{"compound": "SrNa2SiS3Se", "space_group": "Cm", "method": "DFT (LDA)", "mean electron effective mass [electron masses]": 0.26}
{"compound": "MAX-phase V2CGe", "system": "pressure: 3 GPa", "experimental value": "V2CGe (P63/mmc) at ambient pressure: a = 2.999, c = 12.242 Å (293 K, powder XRD), density 6.5 g/cm³", "method": "DFT-r2SCAN", "lattice constant a [Å]": 2.986, "lattice constant c [Å]": 11.99, "density [g/cm³]": 6.695, "mean distance to the nearest neighbour [Å]": 2.167, "shortest distance from Ge to its first shell of neighbours [Å]": 2.587, "longest distance from Ge to its first shell of neighbours [Å]": 2.587}